revTPSS predicts that a 2D form of 2H-WSSe (1 layer) has a calculated minimum direct band gap of 1.812 eV. Measurements on WSSe (alloy, P63/mmc) find an optical gap of 1.77 eV (1 layer, micro-photoluminescence peak).
HSE06 hybrid DFT predicts that hexagonal ordered Mg0.5Zn0.5Se (P63mc) has a calculated minimum direct band gap of 2.788 eV.
PBEsol0 gives the (010) surface of YSc2In2N5 (Imm2) (4.6 Å film) a calculated minimum direct band gap of 2.640 eV.
DFT (PBE) predicts that the (11-20) surface of wurtzite AlN (P63mc) (7.8 Å film) has a calculated minimum direct band gap of 2.679 eV. Experimentally, bulk AlN (wurtzite, P63mc) has a band gap of 6.02 eV (298 K).
HSE06@PBE gives a sheet of Ga8Se7S (Cm) (2 layers) a calculated minimum direct band gap of 2.286 eV.
vdW-DF-C09 predicts that Cs2FI (P4/mbm) has a calculated minimum direct band gap of 3.368 eV.
DFT (PBE) predicts that the (010) orthorhombic ordered In0.5Ga0.5N surface (Pmc21) (11.8 Å film) has a calculated minimum direct band gap of 0.474 eV. Experiment gives In0.5Ga0.5N (alloy, wurtzite, P63mc) a band gap of 1.75 eV (film, 295 K, optical absorption).
HSE06+D3(BJ) gives the (11-20) delafossite copper indium oxide surface (5.0 Å film) a calculated minimum direct band gap of 1.360 eV.
HSE06@PBE predicts that the (11-20) trigonal MgHg2S2Se surface (P3m1) (4.3 Å film) has a calculated minimum direct band gap of 3.114 eV.
HSE06 hybrid DFT predicts that a 2D form of tetragonal Sb2O2BrI (P4mm) (1 layer) has a calculated minimum direct band gap of 2.682 eV.
r2SCAN meta-GGA predicts that Ta2O5 (Cmmm) has a calculated minimum direct band gap of 3.322 eV. In the lab, Ta2O5 (Amm2) shows a band gap of 4.0 eV (powder, diffuse reflectance).
DFT-LDA predicts that the (11-20) trigonal Sn2GeSeTe2 surface (P3m1) (4.3 Å film) has a calculated minimum direct band gap of 1.150 eV.
DFT-LDA gives the (0001) α-quartz germania surface (P3121) (7.6 Å film) a calculated minimum direct band gap of 2.771 eV. In the lab, bulk GeO2 (hexagonal, quartz type, P3121) shows a band gap of 6.6 eV.
DFT (PBEsol) gives SiGe (C2/c) a calculated minimum direct band gap of 0.576 eV.
PBE0@PBE gives the (010) surface of CsI3 (Pnma) (6.8 Å film) a calculated minimum direct band gap of 3.558 eV. As measured, bulk CsI3 (Pnma) has a band gap of 1.79 eV (single crystal).
DFT (PBE) predicts that the (10-11) trigonal Li2HfN2 surface (P-3m1) (5.0 Å film) has a calculated minimum direct band gap of 1.588 eV.